Simulation summary

Ga<sub>3</sub>Sc<sub>6</sub>Cd<sub>2</sub>Mg in C2/m
functional: PBEsol
energy of formation: -0.44 eV/atom

Hf<sub>7</sub>Si in I4/mmm
functional: r2SCAN
energy of formation: 0.01 eV/atom

FeC<sub>4</sub>O<sub>4</sub> in Ibam
functional: rev-vdW-DF2
energy of formation: -0.72 eV/atom
experiment: Fe3(CO)12 (P21/c): formation enthalpy -1849 kJ/mol (298 K, high-temperature microcalorimetry)

C<sub>12</sub>H<sub>10</sub>Cl<sub>2</sub>CdN<sub>2</sub>O<sub>4</sub> in P-1
functional: HSE06+D3(BJ)
energy of formation: -0.42 eV/atom

GeMn<sub>2</sub>F<sub>6</sub> in P-31m
functional: HSE06
energy of formation: -2.57 eV/atom

Co<sub>3</sub>Ru<sub>3</sub>MoTa in P-4m2
functional: SevenNet-0 (machine-learned potential)
energy of formation: -0.07 eV/atom

IrMnLiO<sub>6</sub> in P-31m
functional: r2SCAN
energy of formation: -1.19 eV/atom

δ-Al3Ni2 in P-3m1
functional: mBEEF
remark: doubtful: it includes the strain energy of another functional's geometry
energy of formation: -0.70 eV/atom
experiment: formation enthalpy -67.5 kcal/mol (298 K)